Simulation summary

With Boltzmann equation in the hybrid HSE06, we obtain for MgHg3S4 (space group P-43m) (temperature: 300) a mean lattice thermal conductivity at 300 K by the Boltzmann equation in HSE06 of 1.25 W/(m K), a lattice thermal conductivity in its worst direction at 300 K by the Boltzmann equation in HSE06 of 1.25 W/(m K), a ratio of the best direction's lattice thermal conductivity to the worst's at 300 K by the Boltzmann equation in HSE06 of 1.00, a mean width of the phonons, as a share of their frequency, at 300 K by the Boltzmann equation in HSE06 of 4.52 % and a share of the lattice thermal conductivity that is tunnelling between modes at 300 K by the Boltzmann equation in HSE06 of 13.02 %.

With Boltzmann equation in the hybrid HSE06, we obtain for KLi2P (space group Pmmn) (temperature: 300) a mean lattice thermal conductivity at 300 K by the Boltzmann equation in HSE06 of 2.91 W/(m K), a lattice thermal conductivity in its worst direction at 300 K by the Boltzmann equation in HSE06 of 1.59 W/(m K), a ratio of the best direction's lattice thermal conductivity to the worst's at 300 K by the Boltzmann equation in HSE06 of 2.92, a mean width of the phonons, as a share of their frequency, at 300 K by the Boltzmann equation in HSE06 of 2.60 % and a share of the lattice thermal conductivity that is tunnelling between modes at 300 K by the Boltzmann equation in HSE06 of 5.00 %.

Calculations on Cu2CdIn2Se5 (space group Cm) (temperature: 300) with Boltzmann equation in the hybrid HSE06 yield a mean lattice thermal conductivity at 300 K by the Boltzmann equation in HSE06 of 4.50 W/(m K), a lattice thermal conductivity in its worst direction at 300 K by the Boltzmann equation in HSE06 of 4.24 W/(m K), a ratio of the best direction's lattice thermal conductivity to the worst's at 300 K by the Boltzmann equation in HSE06 of 1.18, a mean width of the phonons, as a share of their frequency, at 300 K by the Boltzmann equation in HSE06 of 3.87 % and a share of the lattice thermal conductivity that is tunnelling between modes at 300 K by the Boltzmann equation in HSE06 of 3.22 %.

Calculations on TlLaSe2 (space group R-3m) (temperature: 300) with Boltzmann equation in the hybrid HSE06 yield a mean lattice thermal conductivity at 300 K by the Boltzmann equation in HSE06 of 0.985 W/(m K), a lattice thermal conductivity in its worst direction at 300 K by the Boltzmann equation in HSE06 of 0.65 W/(m K), a ratio of the best direction's lattice thermal conductivity to the worst's at 300 K by the Boltzmann equation in HSE06 of 1.77, a mean width of the phonons, as a share of their frequency, at 300 K by the Boltzmann equation in HSE06 of 4.81 % and a share of the lattice thermal conductivity that is tunnelling between modes at 300 K by the Boltzmann equation in HSE06 of 7.37 %.

With Boltzmann equation in the hybrid HSE06, we obtain for BaSrO2 (space group R-3m) (temperature: 300) a mean lattice thermal conductivity at 300 K by the Boltzmann equation in HSE06 of 3.64 W/(m K), a lattice thermal conductivity in its worst direction at 300 K by the Boltzmann equation in HSE06 of 3.60 W/(m K), a ratio of the best direction's lattice thermal conductivity to the worst's at 300 K by the Boltzmann equation in HSE06 of 1.02, a mean width of the phonons, as a share of their frequency, at 300 K by the Boltzmann equation in HSE06 of 5.15 % and a share of the lattice thermal conductivity that is tunnelling between modes at 300 K by the Boltzmann equation in HSE06 of 6.64 %.

Calculations on NbVO4 (space group C2/m) (temperature: 300) with Boltzmann equation in the hybrid HSE06 (remark: without scattering by spins) yield a mean lattice thermal conductivity at 300 K by the Boltzmann equation in HSE06 of 9.87 W/(m K), a lattice thermal conductivity in its worst direction at 300 K by the Boltzmann equation in HSE06 of 7.36 W/(m K) and a ratio of the best direction's lattice thermal conductivity to the worst's at 300 K by the Boltzmann equation in HSE06 of 1.83.

Calculations on calcite-type InBO3 (temperature: 300) with Boltzmann equation in the hybrid HSE06 yield a mean lattice thermal conductivity at 300 K by the Boltzmann equation in HSE06 of 15.99 W/(m K), a lattice thermal conductivity in its worst direction at 300 K by the Boltzmann equation in HSE06 of 15.95 W/(m K), a ratio of the best direction's lattice thermal conductivity to the worst's at 300 K by the Boltzmann equation in HSE06 of 1.01, a mean width of the phonons, as a share of their frequency, at 300 K by the Boltzmann equation in HSE06 of 1.11 % and a share of the lattice thermal conductivity that is tunnelling between modes at 300 K by the Boltzmann equation in HSE06 of 1.75 %.

Calculations on Cu2HgSnTe2Se2 (space group C2) (temperature: 300) with Boltzmann equation in the hybrid HSE06 (remark: k-mesh untested) yield a mean lattice thermal conductivity at 300 K by the Boltzmann equation in HSE06 of 2.06 W/(m K), a lattice thermal conductivity in its worst direction at 300 K by the Boltzmann equation in HSE06 of 1.63 W/(m K) and a ratio of the best direction's lattice thermal conductivity to the worst's at 300 K by the Boltzmann equation in HSE06 of 1.42.

Calculations on CdZn2Te3 (space group Cc) (temperature: 300) with Boltzmann equation in the hybrid HSE06 yield a mean lattice thermal conductivity at 300 K by the Boltzmann equation in HSE06 of 6.44 W/(m K), a lattice thermal conductivity in its worst direction at 300 K by the Boltzmann equation in HSE06 of 6.07 W/(m K), a ratio of the best direction's lattice thermal conductivity to the worst's at 300 K by the Boltzmann equation in HSE06 of 1.13, a mean width of the phonons, as a share of their frequency, at 300 K by the Boltzmann equation in HSE06 of 1.12 % and a share of the lattice thermal conductivity that is tunnelling between modes at 300 K by the Boltzmann equation in HSE06 of 1.76 %.

Calculations on ZrGe2O6 (space group P42/mnm) (temperature: 300) with Boltzmann equation in the hybrid HSE06 yield a mean lattice thermal conductivity at 300 K by the Boltzmann equation in HSE06 of 10.94 W/(m K), a lattice thermal conductivity in its worst direction at 300 K by the Boltzmann equation in HSE06 of 10.20 W/(m K), a ratio of the best direction's lattice thermal conductivity to the worst's at 300 K by the Boltzmann equation in HSE06 of 1.22, a mean width of the phonons, as a share of their frequency, at 300 K by the Boltzmann equation in HSE06 of 2.07 % and a share of the lattice thermal conductivity that is tunnelling between modes at 300 K by the Boltzmann equation in HSE06 of 6.82 %.

With Boltzmann equation in the hybrid HSE06+D3, we obtain for orthorhombic SiSe2 (temperature: 300) a mean lattice thermal conductivity at 300 K by the Boltzmann equation in HSE06 of 6.31 W/(m K), a lattice thermal conductivity in its worst direction at 300 K by the Boltzmann equation in HSE06 of 1.16 W/(m K), a ratio of the best direction's lattice thermal conductivity to the worst's at 300 K by the Boltzmann equation in HSE06 of 14.20, a mean width of the phonons, as a share of their frequency, at 300 K by the Boltzmann equation in HSE06 of 1.75 % and a share of the lattice thermal conductivity that is tunnelling between modes at 300 K by the Boltzmann equation in HSE06 of 1.93 %.

With Boltzmann equation in the hybrid HSE06, we obtain for sulvanite-type Cu3TaSe4 (space group P-43m) (temperature: 300) a mean lattice thermal conductivity at 300 K by the Boltzmann equation in HSE06 of 5.28 W/(m K), a lattice thermal conductivity in its worst direction at 300 K by the Boltzmann equation in HSE06 of 5.28 W/(m K), a ratio of the best direction's lattice thermal conductivity to the worst's at 300 K by the Boltzmann equation in HSE06 of 1.00, a mean width of the phonons, as a share of their frequency, at 300 K by the Boltzmann equation in HSE06 of 2.13 % and a share of the lattice thermal conductivity that is tunnelling between modes at 300 K by the Boltzmann equation in HSE06 of 1.52 %.

Calculations on BaSr2UN4 (space group Fmm2) (temperature: 300) with Boltzmann equation in the hybrid HSE06 yield a mean lattice thermal conductivity at 300 K by the Boltzmann equation in HSE06 of 4.04 W/(m K), a lattice thermal conductivity in its worst direction at 300 K by the Boltzmann equation in HSE06 of 3.04 W/(m K), a ratio of the best direction's lattice thermal conductivity to the worst's at 300 K by the Boltzmann equation in HSE06 of 1.88, a mean width of the phonons, as a share of their frequency, at 300 K by the Boltzmann equation in HSE06 of 2.84 % and a share of the lattice thermal conductivity that is tunnelling between modes at 300 K by the Boltzmann equation in HSE06 of 5.74 %.

Calculations on stannite Cu2HgGeTe4 (space group I-42m) (temperature: 300) with Boltzmann equation in the hybrid HSE06 (remark: k-mesh untested) yield a mean lattice thermal conductivity at 300 K by the Boltzmann equation in HSE06 of 2.71 W/(m K), a lattice thermal conductivity in its worst direction at 300 K by the Boltzmann equation in HSE06 of 2.29 W/(m K) and a ratio of the best direction's lattice thermal conductivity to the worst's at 300 K by the Boltzmann equation in HSE06 of 1.27.

Calculations on Mg3Al2Se6 (space group R-3m) (temperature: 300, grain: 1) with Boltzmann equation in the hybrid HSE06+D3 (remark: relaxed again to a volume 8% smaller than its try's) yield a mean lattice thermal conductivity at 300 K by the Boltzmann equation in HSE06 of 6.00 W/(m K), a mean width of the phonons, as a share of their frequency, at 300 K by the Boltzmann equation in HSE06 of 1.68 %, a share of the lattice thermal conductivity that is tunnelling between modes at 300 K by the Boltzmann equation in HSE06 of 3.00 % and a mean lattice thermal conductivity in grains of 1 nm at 300 K by the Boltzmann equation in HSE06 of 0.609 W/(m K).

Calculations on Zn3BeO4 (space group I-42m) (temperature: 300) with Boltzmann equation in the hybrid HSE06 yield a mean lattice thermal conductivity at 300 K by the Boltzmann equation in HSE06 of 24.62 W/(m K), a lattice thermal conductivity in its worst direction at 300 K by the Boltzmann equation in HSE06 of 23.63 W/(m K), a ratio of the best direction's lattice thermal conductivity to the worst's at 300 K by the Boltzmann equation in HSE06 of 1.06, a mean width of the phonons, as a share of their frequency, at 300 K by the Boltzmann equation in HSE06 of 0.89 % and a share of the lattice thermal conductivity that is tunnelling between modes at 300 K by the Boltzmann equation in HSE06 of 0.91 %.

Calculations on CaTi2O5 (space group Pmmn) (temperature: 300) with Boltzmann equation in the hybrid HSE06 yield a mean lattice thermal conductivity at 300 K by the Boltzmann equation in HSE06 of 5.01 W/(m K), a lattice thermal conductivity in its worst direction at 300 K by the Boltzmann equation in HSE06 of 3.46 W/(m K), a ratio of the best direction's lattice thermal conductivity to the worst's at 300 K by the Boltzmann equation in HSE06 of 2.09, a mean width of the phonons, as a share of their frequency, at 300 K by the Boltzmann equation in HSE06 of 2.13 % and a share of the lattice thermal conductivity that is tunnelling between modes at 300 K by the Boltzmann equation in HSE06 of 8.69 %.

With Boltzmann equation in the hybrid HSE06, we obtain for CaSiO3 (space group C2/c) (temperature: 300) a mean lattice thermal conductivity at 300 K by the Boltzmann equation in HSE06 of 4.01 W/(m K), a lattice thermal conductivity in its worst direction at 300 K by the Boltzmann equation in HSE06 of 2.79 W/(m K), a ratio of the best direction's lattice thermal conductivity to the worst's at 300 K by the Boltzmann equation in HSE06 of 2.18, a mean width of the phonons, as a share of their frequency, at 300 K by the Boltzmann equation in HSE06 of 2.54 % and a share of the lattice thermal conductivity that is tunnelling between modes at 300 K by the Boltzmann equation in HSE06 of 16.30 %. Experimentally, CaSiO3 (wollastonite, P-1) has a thermal conductivity of 2.5 W/(m K).

With Boltzmann equation in the hybrid HSE06, we obtain for chalcopyrite GaAlAs2 (temperature: 300, grain: 20) a mean lattice thermal conductivity at 300 K by the Boltzmann equation in HSE06 of 40.30 W/(m K), a lattice thermal conductivity in its worst direction at 300 K by the Boltzmann equation in HSE06 of 39.15 W/(m K), a ratio of the best direction's lattice thermal conductivity to the worst's at 300 K by the Boltzmann equation in HSE06 of 1.04, a mean width of the phonons, as a share of their frequency, at 300 K by the Boltzmann equation in HSE06 of 0.36 %, a share of the lattice thermal conductivity that is tunnelling between modes at 300 K by the Boltzmann equation in HSE06 of 0.54 % and a mean lattice thermal conductivity in HSE06 at 300 K in grains of 20 nm of 4.99 W/(m K). Experiment gives Al0.5Ga0.5As (alloy, F-43m) a thermal conductivity of 11 W/(m K) (alloy).

With Boltzmann equation in the hybrid HSE06, we obtain for PbTi2O6 (space group Pbcn) (temperature: 300, grain: 20) a mean lattice thermal conductivity at 300 K by the Boltzmann equation in HSE06 of 3.92 W/(m K), a lattice thermal conductivity in its worst direction at 300 K by the Boltzmann equation in HSE06 of 3.07 W/(m K), a ratio of the best direction's lattice thermal conductivity to the worst's at 300 K by the Boltzmann equation in HSE06 of 1.49, a mean width of the phonons, as a share of their frequency, at 300 K by the Boltzmann equation in HSE06 of 2.92 %, a share of the lattice thermal conductivity that is tunnelling between modes at 300 K by the Boltzmann equation in HSE06 of 19.63 % and a mean lattice thermal conductivity in HSE06 at 300 K in grains of 20 nm of 2.12 W/(m K).

Calculations on CaV4O6 (space group C2/c) (temperature: 300) with Boltzmann equation in the hybrid HSE06 (remark: without scattering by spins) yield a mean lattice thermal conductivity at 300 K by the Boltzmann equation in HSE06 of 9.27 W/(m K), a lattice thermal conductivity in its worst direction at 300 K by the Boltzmann equation in HSE06 of 6.21 W/(m K) and a ratio of the best direction's lattice thermal conductivity to the worst's at 300 K by the Boltzmann equation in HSE06 of 2.33.

With Boltzmann equation in the hybrid HSE06, we obtain for ZnWO4 (space group P2/c) (temperature: 300) a mean lattice thermal conductivity at 300 K by the Boltzmann equation in HSE06 of 3.63 W/(m K), a lattice thermal conductivity in its worst direction at 300 K by the Boltzmann equation in HSE06 of 1.99 W/(m K), a ratio of the best direction's lattice thermal conductivity to the worst's at 300 K by the Boltzmann equation in HSE06 of 2.74, a mean width of the phonons, as a share of their frequency, at 300 K by the Boltzmann equation in HSE06 of 2.88 % and a share of the lattice thermal conductivity that is tunnelling between modes at 300 K by the Boltzmann equation in HSE06 of 10.18 %. Experimentally, ZnWO4 (P2/c) has a thermal conductivity of 4.54 W/(m K) (along c, 300 K, steady-state longitudinal heat flow).

Calculations on MgHgTe2 (space group I-42d) (temperature: 300) with Boltzmann equation in the hybrid HSE06 yield a mean lattice thermal conductivity at 300 K by the Boltzmann equation in HSE06 of 1.20 W/(m K), a lattice thermal conductivity in HSE06 at 300 K in the worst direction of 1.17 W/(m K), a ratio of the best direction's lattice thermal conductivity to the worst's at 300 K by the Boltzmann equation in HSE06 of 1.03, a mean width of the phonons, as a share of their frequency, at 300 K by the Boltzmann equation in HSE06 of 3.12 % and a share of the lattice thermal conductivity that is tunnelling between modes at 300 K by the Boltzmann equation in HSE06 of 5.86 %.

Calculations on Ca4YO(BO3)3 (space group Cm) (temperature: 300) with Boltzmann equation in the hybrid HSE06 yield a mean lattice thermal conductivity at 300 K by the Boltzmann equation in HSE06 of 1.85 W/(m K), a lattice thermal conductivity in its worst direction at 300 K by the Boltzmann equation in HSE06 of 1.66 W/(m K), a ratio of the best direction's lattice thermal conductivity to the worst's at 300 K by the Boltzmann equation in HSE06 of 1.35, a mean width of the phonons, as a share of their frequency, at 300 K by the Boltzmann equation in HSE06 of 5.30 % and a share of the lattice thermal conductivity that is tunnelling between modes at 300 K by the Boltzmann equation in HSE06 of 33.00 %. When Ca4YO(BO3)3 (Cm) is measured, the thermal conductivity is 2.6 W/(m K) (single crystal, along X, 293 K, along dielectric axis X).

With Boltzmann equation in the hybrid HSE06, we obtain for SrAl4O7 (space group C2/c) (temperature: 300) a mean lattice thermal conductivity at 300 K by the Boltzmann equation in HSE06 of 8.20 W/(m K), a lattice thermal conductivity in its worst direction at 300 K by the Boltzmann equation in HSE06 of 6.92 W/(m K), a ratio of the best direction's lattice thermal conductivity to the worst's at 300 K by the Boltzmann equation in HSE06 of 1.52, a mean width of the phonons, as a share of their frequency, at 300 K by the Boltzmann equation in HSE06 of 1.15 % and a share of the lattice thermal conductivity that is tunnelling between modes at 300 K by the Boltzmann equation in HSE06 of 6.99 %.

With Boltzmann equation in the hybrid HSE06, we obtain for BeB2C2 (space group Pmmn) (temperature: 300) a mean lattice thermal conductivity at 300 K by the Boltzmann equation in HSE06 of 138.55 W/(m K), a lattice thermal conductivity in its worst direction at 300 K by the Boltzmann equation in HSE06 of 47.73 W/(m K), a ratio of the best direction's lattice thermal conductivity to the worst's at 300 K by the Boltzmann equation in HSE06 of 3.88, a mean width of the phonons, as a share of their frequency, at 300 K by the Boltzmann equation in HSE06 of 0.38 % and a share of the lattice thermal conductivity that is tunnelling between modes at 300 K by the Boltzmann equation in HSE06 of 0.42 %.

Calculations on CaCd2O3 (space group Cmcm) (temperature: 300) with Boltzmann equation in the hybrid HSE06 yield a mean lattice thermal conductivity at 300 K by the Boltzmann equation in HSE06 of 11.34 W/(m K), a lattice thermal conductivity in its worst direction at 300 K by the Boltzmann equation in HSE06 of 8.03 W/(m K), a ratio of the best direction's lattice thermal conductivity to the worst's at 300 K by the Boltzmann equation in HSE06 of 2.18, a mean width of the phonons, as a share of their frequency, at 300 K by the Boltzmann equation in HSE06 of 3.00 % and a share of the lattice thermal conductivity that is tunnelling between modes at 300 K by the Boltzmann equation in HSE06 of 2.15 %.

Calculations on CuInSeS (space group Cc) (temperature: 300) with Boltzmann equation in the hybrid HSE06 yield a mean lattice thermal conductivity at 300 K by the Boltzmann equation in HSE06 of 6.02 W/(m K), a lattice thermal conductivity in HSE06 at 300 K in the worst direction of 5.59 W/(m K), a ratio of the lattice thermal conductivity in HSE06 at 300 K in the best direction to that in the worst of 1.21, a mean width of the phonons, as a share of their frequency, in HSE06 at 300 K of 3.0 % and a share of the lattice thermal conductivity that is tunnelling between modes at 300 K by the Boltzmann equation in HSE06 of 1.78 %.

Calculations on Gd3CuO6 (space group P-1) (temperature: 300) with Boltzmann equation in the hybrid HSE06 (remark: without scattering by spins) yield a mean lattice thermal conductivity at 300 K by the Boltzmann equation in HSE06 of 3.91 W/(m K), a lattice thermal conductivity in HSE06 at 300 K in the worst direction of 3.37 W/(m K) and a ratio of the best direction's lattice thermal conductivity to the worst's at 300 K by the Boltzmann equation in HSE06 of 1.27.

Calculations on β-HgO2 (temperature: 300) with Boltzmann equation in the hybrid HSE06+D3 yield a mean lattice thermal conductivity at 300 K by the Boltzmann equation in HSE06 of 8.37 W/(m K), a lattice thermal conductivity in its worst direction at 300 K by the Boltzmann equation in HSE06 of 2.10 W/(m K), a ratio of the best direction's lattice thermal conductivity to the worst's at 300 K by the Boltzmann equation in HSE06 of 9.83, a mean width of the phonons, as a share of their frequency, at 300 K by the Boltzmann equation in HSE06 of 4.68 % and a share of the lattice thermal conductivity that is tunnelling between modes at 300 K by the Boltzmann equation in HSE06 of 2.83 %.

Calculations on La2SnTe (space group I41/amd) (temperature: 300, grain: 20) with Boltzmann equation in the hybrid HSE06 (remark: without scattering by electrons; metallic, and in good metals electrons carry most of the heat; the lattice part leaves out scattering by electrons, so may be too high) yield a mean lattice thermal conductivity at 300 K by the Boltzmann equation in HSE06 of 18.25 W/(m K), a lattice thermal conductivity in its worst direction at 300 K by the Boltzmann equation in HSE06 of 14.67 W/(m K), a ratio of the best direction's lattice thermal conductivity to the worst's at 300 K by the Boltzmann equation in HSE06 of 1.37 and a mean lattice thermal conductivity in HSE06 at 300 K in grains of 20 nm of 5.26 W/(m K).

With Boltzmann equation in the hybrid HSE06, we obtain for Sc2Si2O7 (space group P21/c) (temperature: 300) a mean lattice thermal conductivity at 300 K by the Boltzmann equation in HSE06 of 7.81 W/(m K), a lattice thermal conductivity in its worst direction at 300 K by the Boltzmann equation in HSE06 of 7.30 W/(m K), a ratio of the best direction's lattice thermal conductivity to the worst's at 300 K by the Boltzmann equation in HSE06 of 1.19, a mean width of the phonons, as a share of their frequency, at 300 K by the Boltzmann equation in HSE06 of 1.65 % and a share of the lattice thermal conductivity that is tunnelling between modes at 300 K by the Boltzmann equation in HSE06 of 6.22 %. In the lab, Sc2Si2O7 (C2/m) shows a thermal conductivity of 9.3 W/(m K) (polycrystal, 295 K, steady-state thermoreflectance).